DFT results

HSE12 run on Br₆CsSbSr [P312, No. 149], (11-20) facet, 15.2 Å slab (remark: doubtful: the cells may differ in a second way, such as a distortion that only some of them made, so their differences needn't come from the stated change) finished: calculated minimum direct band gap = 3.755 eV
optPBE-vdW run on Br₆Ga₂Pb [R3, No. 146] finished: electron effective mass m* = 0.52 m0
PBEsol run on PdNiGe [P-62m] (remark: without LO-TO splitting) finished: top zone-centre optical mode = 286 cm-1
HSE06 run on MgPd₄Sn₂Sr [R-3m, No. 166] finished: calculated VBM–CBM gap = 0.00 eV
BEEF-vdW run on AgPt₆Zr [P4/mmm, No. 123], neutral Pt antisite on the Ag site, 32-atom host supercell, chemical potentials taken from the elemental phases finished: energy of formation = -0.03 eV
LDA run on ordered Ga₀.₄Al₀.₆As [C2, No. 5], neutral vacancy on the Al sublattice (site 1 of 2), simulation box of 40 atoms (remark: doubtful: the moment doesn't fit the electron count, so bands are partly filled on this k-mesh) finished: calculated largest E_g near the Fermi energy = 1.002 eV, calculated HOMO-LUMO gap = 0.000 eV
r²SCAN run on Cu₂MnNi [I4/mmm, No. 139], (100) facet, 5.3 Å slab (remark: doubtful: it includes the strain energy of another functional's geometry) finished: surface energy γ = 1.95 J/m2
HSE06 run on Al₂Fe₃Si₃ [P-1, No. 2], Ge dopant on a Si site (6-fold site), substitution level 1/12 finished: calculated largest E_g near the Fermi energy = 1.049 eV, calculated HOMO-LUMO gap = 1.049 eV [experimental value: undoped Al2Fe3Si3 (P-1): band gap 0.18 eV (polycrystal, Arrhenius plot of resistivity)]
SOGGA run on Ga₃Hf₃NiRh₂ [P-62m, No. 189], (10-10) facet, 12.3 Å slab finished: work function φ = 4.01 eV
r2SCAN+rVV10 run on Ti4MnAu3 [P4/mmm], Zr substituting for Ti (13-fold site), 12.5% Zr (remark: doubtful) finished: total spin moment per cell = 3.588 Bohr magnetons
sX-LDA run on Ba₃Hf₂O₉Zr [P-3m1, No. 164], neutral vacancy on the Ba sublattice (site 2 of 2), simulation box of 45 atoms finished: calculated HOMO-LUMO gap = 0.000 eV, total spin moment per cell = 2 Bohr magnetons
r2SCAN+D3(BJ)-ATM run on Sr2Sn3O8 [C2/m], (110) surface, 11.1 Å film finished: IP = 5.70 eV
LDA run on AlIr₆Rh₆Ti₃ [Fmm2, No. 42] finished: calculated VBM–CBM gap = 0.00 eV
MS1 run on A15 AuTi₃ (remark: doubtful: the average over energy may be far from the value at the Fermi level itself, and can even change the other way) finished: N(E) within ~0.4 eV of E_F = 1.005 states/eV per atom
HSE06 run on Ta2CrB2 [P4/mbm], Ti substituting for Cr, 1 in 6 finished: energy of substitution = -0.42 eV
optB88-vdW run on BaGePd₂ [R-3m, No. 166], (11-20) facet, 13.1 Å slab finished: N(E) within ~0.2 eV of E_F = 0.535 states/eV per atom